DFT results

In the lab, MgS (Fm-3m) shows a formation enthalpy of -346 kJ/mol, or -1.793 eV/atom (298.15 K). rock-salt MgS was studied in r2SCAN, where its heat of formation equals -1.7 eV per atom. Within BLYP, calcite-type GaBO3 (R-3c, No. 167) is found to have a heat of formation of -2.1 eV per atom. LaB4 (P4/mbm, No. 127) was studied in r2SCANh, where its heat of formation equals -0.6 eV per atom. RbYTe2O6 (Pnma, No. 62) was studied in HSE06+D3, where its heat of formation equals -2.0 eV per atom. triclinic RuP4 was studied in PBEsol, where its heat of formation equals -0.5 eV per atom. Within MS2, chalcopyrite AlAgS2 (I-42d, No. 122) is found to have a heat of formation of -0.8 eV per atom. Experimentally, WCl4 (C2/m) has a formation enthalpy of -0.919 eV/atom (298 K). Within r2SCAN+D3, WCl4 (C2/m, No. 12) is found to have a heat of formation of -1.1 eV per atom. Within LDA, Bi2Sr2O5 (Pnma, No. 62) is found to have a heat of formation of -2.2 eV per atom. Experimentally, MnSiO3 (rhodonite, P-1) has a formation enthalpy of -1319 kJ/mol (298.15 K). MnSiO3 (P21/c, No. 14) was studied in revTPSS, where its heat of formation equals -2.2 eV per atom. In the lab, TlI (Cmcm) shows a formation enthalpy of -123.8 kJ/mol (298 K). CsCl-type TlI (Pm-3m, No. 221) was studied in rVV10, where its heat of formation equals -0.6 eV per atom. Measurements on Pt3Sc (Pm-3m) find a formation enthalpy of -380 kJ/mol, or -0.98 eV/atom. L12 Pt3Sc was studied in LDA, where its heat of formation equals -1.1 eV per atom. LaAgSb2 (P4/nmm) was studied in vdW-DF-cx, where its heat of formation equals -0.8 eV per atom. When FeWO4 (P2/c) is measured, the formation enthalpy is -1184 kJ/mol (298 K). Within r2SCAN, ferberite (FeWO4) (P2/c) is found to have a heat of formation of -2.0 eV per atom. Within RPBE, Cs5P5Se12 (P-4, No. 81) is found to have a heat of formation of -0.6 eV per atom. When Al2O3 (R-3c) is measured, the formation enthalpy is -1675.7 kJ/mol (α). Within BLYP, alpha-Al2O3 is found to have a heat of formation of -3.2 eV per atom. Within r2SCAN+D4, MnB4 (P21/c, No. 14) is found to have a heat of formation of -0.3 eV per atom. Experimentally, Pd3Hf (P63/mmc) has a formation enthalpy of -354 kJ/mol, or -0.917 eV per atom. Within B3LYP, Ni3Ti-type Pd3Hf is found to have a heat of formation of -1.0 eV per atom. Experimentally, PdSc (Pm-3m) has a formation enthalpy of -179 kJ/mol. Within MACE-MPA-0 (a learned potential that was trained on PBE), at its own relaxed structure and not DFT's, CsCl-type PdSc is found to have a heat of formation of -0.9 eV per atom. Measurements on Sr3P2O8 (R-3m) find a formation enthalpy of -987.3 kcal/mol (298 K). Within vdW-DF3-opt2, α-Sr3P2O8 is found to have a heat of formation of -3.1 eV per atom. As measured, TlBr (Pm-3m) has a formation enthalpy of -173.2 kJ/mol (298.15 K). CsCl-type TlBr (Pm-3m, No. 221) was studied in revPBE, where its heat of formation equals -0.8 eV per atom. Within AM05, PbCsI2Br (Pnma, No. 62) is found to have a heat of formation of -1.1 eV per atom. Ga2BaSi2O8 (C2/c, No. 15) was studied in HSEsol, where its heat of formation equals -2.7 eV per atom. Fe4O5 (Cmcm, No. 63) was studied in PBE, where its heat of formation equals -1.1 eV per atom. Within LDA, CuAu-type IrNb is found to have a heat of formation of -0.5 eV per atom. Within B3LYP, LuCoC2 (Amm2) is found to have a heat of formation of -0.2 eV per atom. Experiment gives ZnAs2 (P21/c) a formation enthalpy of -41.8 kJ/mol, or -0.144 eV/atom (single crystal, 298.15 K). Within HSE06+D3, ZnAs2 (P21/c, No. 14) is found to have a heat of formation of -0.2 eV per atom. In experiments on PbS (Fm-3m), the formation enthalpy is -100.4 kJ/mol (298 K). rock-salt PbS was studied in HSE06, corrected for spin-orbit coupling, where its heat of formation equals -0.4 eV per atom. Within revPBE, monoclinic NiNaO2 is found to have a heat of formation of -1.0 eV per atom. Experimentally, NiLu (Pnma) has a formation enthalpy of -94.59 kJ/mol (powder, high-temperature direct synthesis calorimetry). Within PET-OMATPES (a learned potential that was trained on r2SCAN), at its own relaxed structure and not DFT's, NiLu (Pnma, No. 62) is found to have a heat of formation of -0.5 eV per atom. Experimentally, ZrSi2 (Cmcm) has a formation enthalpy of -0.5507 eV/atom (orthorhombic, 298 K). C49 ZrSi2 was studied in revTPSS, where its heat of formation equals -0.8 eV per atom. As measured, TaCl3 (phase not stated) has a formation enthalpy of -540 kJ/mol. TaCl3 (C2/m, No. 12) was studied in r2SCAN0, where its heat of formation equals -1.5 eV per atom. Within revTPSS, InTi2C MAX phase is found to have a heat of formation of -0.8 eV per atom.